Crystal; Symmetry; System; Method; Remark; Result; experiment
tetragonal Nb3Sb; P42/mmc; neutral Nb on the Sb site (Nb_Sb), under -2.4% of biaxial strain in the (001) plane, 32-atom cell; DFT (LDA); -; N(E) within ~0.4 eV of E_F 0.645 states/eV per atom; -
HfSrSe6; -; neutral Se vacancy (V_Se) (13-fold site) in a sheet, 32-atom cell; DFT-PBE; doubtful; N(E) within ~0.4 eV of E_F 0.294 states/eV per atom; -
orthorhombic dicopper sulfate (Cu2SO4); Fddd; -; r2SCAN+D3(BJ); doubtful; directionally averaged hole effective mass (harmonic mean) 2.419 m0; -
tetragonal Hf2AgSb3; P-4m2; -; DFT-PBEsol; -; "unit cell dimension a 3.952 Å; c lattice constant 8.483 Å"; -
scheelite-type lead tungsten oxide; I41/a; -; DFT-PBEsol; -; "unit cell dimension a 5.465 Å; c lattice constant 11.91 Å; crystallographic density D_x 8.499 g/cc; ⟨d_NN⟩ 1.932 Å; mean bond length at the W site for 4-fold coordination 1.800 Å"; a = 5.456, c = 12.02 Å (tetragonal), density 8.28 g/cm³ (tetragonal)
poitevinite (H2CuSO5); -; 2D form, 1 layer; PBE+D3(BJ); -; electron affinity χ 6.26 eV; -
orthorhombic barium monosilicide (BaSi); Cmcm; (100)-oriented surface, 4.9 Å film; BLYP; -; N(E) within ~0.2 eV of E_F 0.788 states/eV per atom; -
cubic carbon (C); Ia-3; (001)-oriented surface, 8.9 Å film, hydrogen-capped; PBE0@PBE; -; electron affinity χ 0.47 eV; -
monoclinic ordered Sn0.0625Si0.4375Ge0.5; Pm; -; HSE06@PBE; -; "calculated largest energy gap near the Fermi level 0.808 eV; calculated E_LUMO − E_HOMO 0.808 eV"; -
GaInO3 II(10-10); -; 5.8 Å film; PBEsol+D3(BJ); -; electron affinity χ 5.11 eV; -
marcasite-type ruthenium diantimonide(010); -; 10.0 Å film; HSEsol; doubtful: the step to a band edge, which was taken from another method's bands, may not hold here; calculated band-gap energy 0.00 eV; bulk RuSb2 (Pnnm): band gap 0.3 eV (powder, 300 K, thermal activation of conductivity)
Sn4SiC4Ge; I-4; -; PET-OMat-S+D3(BJ) (machine-learned potential); -; E_f 0.56 eV per atom; -